DFT results

CaY$_{2}$Se$_{4}$ in P2/m, no. 10, phosphorus incorporated on the selenium sublattice (5-fold site), 1 of 16 replaced / DFT (LDA) (remark: doubtful: it includes the strain energy of another functional's geometry) / energy of substitution 2.58 eV
GeO$_{2}$ (germania) in Ima2, no. 46 / HISS / calculated widest DOS gap near the Fermi level E$_{F}$ 6.957 eV / calculated E$_{gap}$ (HOMO-LUMO) 6.957 eV; vs lab value: GeO2 (rutile, P42/mnm): band gap 4.68 eV (10 K, optical absorption)
CdZn$_{3}$S$_{4}$ in Cm, no. 8, (010) surface, slab thickness = 3.9 Å / DFT (LDA) / VBM depth below vacuum 6.40 eV
Be$_{4}$FeSi in F$\bar{4}$3m, no. 216 / DFT (LDA) / calculated widest DOS gap near the Fermi level E$_{F}$ 0.811 eV / calculated E$_{gap}$ (HOMO-LUMO) 0.811 eV
La$_{3}$ScZn$_{4}$ in P4/mmm, no. 123, zirconium incorporated on the scandium sublattice, 1 of 4 replaced / r2SCAN+SOC / energy of substitution 0.25 eV
Sr$_{6}$PtBi$_{2}$ in P$\bar{6}$2m, no. 189, (10$\bar{1}$0) surface, slab thickness = 15.2 Å / DFT-PBEsol / calculated bandgap energy 0.00 eV
Ta$_{2}$WCu, film, in (110) orientation,, thickness ≈ 9 Å, Ag substituted for the outermost Cu / DFT (LDA) / density of states N(E) averaged over approximately E$_{F}$ ± 0.2 eV 0.845 states/eV per atom
Y4AsSe3 in Cmmm, neutral Se vacancy (site 2 of 2), 32-atom cell / DFT (r2SCAN) / mean outward displacement of first-shell atoms from the defect site -0.035 angstrom / maximum host-atom displacement 0.051 angstrom
BaMg5Pt2 in Immm, (010) surface, 12.2 Å film / v2-sregTM / work function Φ 3.21 eV
Al$_{4}$Sb$_{3}$P in P$\bar{4}$3m, no. 215, silicon incorporated on the antimony sublattice, 1 of 24 replaced / hybrid DFT (HSE06) / calculated widest DOS gap near the Fermi level E$_{F}$ 1.385 eV / calculated E$_{gap}$ (HOMO-LUMO) 0.000 eV
cubic dititanium carbide / DFT-PBEsol / density of states N(E) averaged over approximately E$_{F}$ ± 0.4 eV 0.525 states/eV per atom
LaYRuCu, (110) film, about 7 Å thick, with Ag for the outermost Cu / DFT (r2SCAN) / work function Φ 3.24 eV